{"compound": "arsenic triselenide", "space_group": "P-3m1", "method": "r²SCAN+D3(BJ)", "atomic volume [A^3/atom]": 23.2, "experiment": "As2Se3 (P21/c): volume 25.62 Å³/atom (diffraction)"}
{"compound": "Hf7W6O30", "space_group": "P3", "method": "r²SCAN+rVV10", "atomic volume [A^3/atom]": 13.5}
{"compound": "Ac2SeTeH2", "space_group": "P-3m1", "method": "PBEsol", "atomic volume [A^3/atom]": 22.7}
{"compound": "Sc2GeO4", "space_group": "Fd-3m", "system": "8 GPa", "method": "PET-OMat-S (machine-learned potential)", "atomic volume [A^3/atom]": 12.7}
{"compound": "In3Al3P2Sb3As", "space_group": "P1", "method": "r2SCAN", "atomic volume [A^3/atom]": 27.7}
{"compound": "YHfGe", "space_group": "P4/nmm", "method": "PBEsol", "atomic volume [A^3/atom]": 22.1}
{"compound": "TaPd2Au", "space_group": "R-3m", "method": "r2SCAN", "atomic volume [A^3/atom]": 16.3}
{"compound": "vanadium ditelluride", "space_group": "P-6m2", "system": "moments aligned ferromagnetically", "method": "r²SCAN+rVV10", "atomic volume [A^3/atom]": 27.1, "experiment": "VTe2 (C2/m): volume 24.47 Å³/atom (diffraction)"}